DFT results

MgGa4As4Se [R3m] by PBEsol → lowest zone-center optical phonon frequency (negative if imaginary) 33.93 cm⁻¹
Al2NP [R3m] by PET-OMat-S (machine-learned potential) → cell volume per atom 15.2 Å3/atom
TiTa2C3 [Immm], in the unit cell of HfTa2C3 by TM → mean density of states in a window of roughly ±0.2 eV centred on E_F 0.320 states/eV per atom
In2GaAs2Sb [P3m1], uniaxial strain ∥ [0001]: -1.6% by r2SCAN → mean transverse normal strain 0.394 %
PdAu2Ga [Fmmm] by HISS → theoretical bandgap 0.00 eV
NaAgBr2 [R-3m] by LDA → cell volume per atom 22.9 Å3/atom
Ti3C2Ge [P63/mmc] by PBEsol+DMFT → largest persistent d-electron local moment in the paramagnet 0.071 Bohr magnetons, maximum equal-time d-shell moment 1.544 Bohr magnetons, m*/m_band 1.093
B5N3PAs [Imm2] by PET-OMAD-S (machine-learned potential) → cell volume per atom 8.2 Å3/atom
In2Ga2STe3 [P3m1] by LDA → lowest zone-center optical phonon frequency (negative if imaginary) 19.86 cm⁻¹
CdSnF6 [Fm-3m], 16 GPa by rSCAN → cell volume per atom 15.9 Å3/atom [lab value: CdSnF6 (R-3) at ambient pressure: volume = 15.06 Å³/atom (diffraction)]
Cs4CuAu2Ag [Pmm2] by MACE-MPA-0 (machine-learned potential) → isotropic aggregate V_S 1.026 km s⁻¹, Debye temperature derived from elastic moduli 97.13 K
Ti2N2Se [P-3m1] by WC (remark: doubtful: it includes the strain energy of another functional's geometry) → heat of formation -1.39 eV per atom
ZrRhAg2 [I4/mmm] by PBEsol (remark: without LO-TO splitting) → highest Γ-point phonon frequency 204 cm⁻¹
Ge3Pb3C2 [R3m] by PBEsol → mean density of states in a window of roughly ±0.2 eV centred on E_F 0.251 states/eV per atom, modulus of rigidity (Hill average) 19.54 GPa, modulus of elasticity (Hill average) 52.88 GPa, elastic stiffness coefficient c11 116.0 GPa, elastic stiffness coefficient c12 53.50 GPa, elastic stiffness coefficient c13 19.73 GPa
NaTaN2 [I-42d] by vdW-DF-C09 → heat of formation -1.20 eV per atom
WMo2Cr [P4mm] by MACE-MPA-0 (machine-learned potential) → cell volume per atom 14.8 Å3/atom
Sc2MoAl3 [R-3m] by rMS-RPBEl → cell volume per atom 18.4 Å3/atom
NaScH4 [Cmcm] by HSE06 → theoretical bandgap 2.73 eV
β-V2O5, (001) in-plane biaxial strain of +1.2% by rVV10 → lowest zone-center optical phonon frequency (negative if imaginary) 85.83 cm⁻¹
Co2Ir2Ni [Cm] by r2SCAN → total magnetic moment per atom 1.12 μB/atom
Zn2Sn2S3Se [Cm] by HSE06 → theoretical minimum direct energy gap 2.002 eV
Zn2SiO4-III [Pnma] by LDA → theoretical bandgap 2.72 eV [lab value: Zn2SiO4 (willemite, R-3): band gap = 5.4 eV]
W2Ni4Al3Ge3 [I4/mmm] by HSE06 → heat of formation -0.13 eV per atom
SnGe4 [R3m], uniaxial strain ∥ [0001]: +1.6% by revTPSS → mean density of states in a window of roughly ±0.2 eV centred on E_F 0.056 states/eV per atom